DFT results

Al2InN3 in P-3m1, trigonal
functional: PET-OMat-S (machine-learned potential)
volume per atom: 9.9 Å^3/atom

VZrCN in P3m1, trigonal, using the VNbCN cell parameters
functional: GGA-PBEsol
mean NN distance: 2.105 Å
average Zr-site bond length (6 nearest neighbors): 2.253 Å

hexagonal boron nitride
functional: GW (G0W0 from PBEsol)
calculated bandgap energy: 5.09 eV
experiment: band gap 6.4 eV (hexagonal, approximate)

ordered Si0.5Ge0.5 in Imm2, orthorhombic
functional: r²SCAN
bulk modulus B: 86 GPa

KNaGeF6 in F-43m, cubic
functional: HSE06@PBE
calculated minimum direct energy gap: 8.034 eV

Ru2Ni2GeSi3 in Pm, monoclinic
functional: PET-OMat-S (machine-learned potential)
bulk modulus B: 174 GPa

Mo2ReS5Se in P3m1, trigonal
functional: PBE+D3(BJ)
lattice parameter a: 3.189 Å
c-axis lattice parameter: 17.93 Å
ρ_calc: 6.491 g/cc
mean NN distance: 2.411 Å
shortest Se nearest-neighbour distance: 2.519 Å
longest Se–neighbour distance in the first coordination sphere: 2.519 Å

wolframite-type MgWO4 in P2/c, -1% biaxial strain in the (010) plane
functional: GGA-PBEsol
energy relative to the unstrained structure: 2.053 meV/atom
average of the two in-plane principal stresses (tension taken as positive): -2.737 GPa

LuYNi4Si4 in C2/m, -0.75% biaxial strain in the (001) plane
functional: GGA-PBEsol
lattice parameter a: 10.10 Å
unit-cell parameter b: 3.876 Å
c-axis lattice parameter: 7.839 Å
ρ_calc: 7.145 g/cc
mean NN distance: 2.404 Å
shortest Si nearest-neighbour distance: 2.255 Å

Y2Pt2BiSb in R3m, rhombohedral
functional: MACE-MPA-0 (machine-learned potential)
remark: without LO-TO splitting
highest phonon wavenumber at q = 0 (without LO–TO splitting): 163 cm^-1

Ni2AgCu3 in Pm, monoclinic, (001) plane strained biaxially by +1.2%
functional: LAK
calculated bandgap energy: 0.00 eV

Ni2NH in P-4m2, tetragonal, P = 8 GPa
functional: GGA-PBEsol
calculated bandgap energy: 0.00 eV

V6FePt in Pm-3, cubic
functional: GGA-PBEsol
calculated bandgap energy: 0.00 eV

CdZnSeTe in Pm, monoclinic, (001) plane strained biaxially by +2%
functional: PBEsol+D3
CBM effective mass: 0.06 m_e

hexagonal cadmium telluride
functional: PET-OMAD-S (machine-learned potential)
volume per atom: 34.3 Å^3/atom
experiment: CdTe (F-43m): volume 34.01 Å³/atom (diffraction)

HfZrS3Se in P3m1, trigonal, +2% [0001] uniaxial strain, lateral dimensions fixed
functional: PBE+D3(BJ)
calculated bandgap energy: 0.37 eV

Cd5HgS6 in P3m1, trigonal, using the Cd5HgSe6 cell parameters
functional: GGA-PBE
calculated minimum direct energy gap: 0.474 eV

Ga7BN8 in Pm
functional: GFN1-xTB (tight binding)
bulk modulus B: 114 GPa

NbMo3S4Se4 in P3m1, trigonal, (0001) plane strained biaxially by +1.5%
functional: PBE+D3(BJ)
volume per atom: 19.2 Å^3/atom

PtIr3GeSi3 in Pm
functional: r²SCAN+rVV10
density of states N(E) averaged over approximately E_F ± 0.2 eV: 0.218 states/eV per atom

Co3Pd in R-3m, rhombohedral, (0001) plane strained biaxially by -3%
functional: GGA-PBEsol
density of states N(E) averaged over approximately E_F ± 0.2 eV: 1.051 states/eV per atom
mean Fermi speed: 3.248 10⁵ m/s
spin polarization near E_F: -68.66 %
maximum atom-resolved spin moment: 1.708 μB
average of the two in-plane principal stresses (tension taken as positive): -17.31 GPa

zinc silicon nitride in P3m1, trigonal, (11-20) plane strained biaxially by +2%
functional: SCAN
calculated bandgap energy: 0.71 eV

AgScO2 in P3m1
functional: GGA-PBEsol
CBM effective mass: 0.42 m_e

ordered In0.5Ga1.5O3 in Cm, monoclinic
functional: HSE06@PBE
calculated minimum direct energy gap: 3.500 eV
experiment: In0.5Ga1.5O3 (alloy, monoclinic beta-Ga2O3 type (dominant), C2/m): band gap 4.55 eV (film)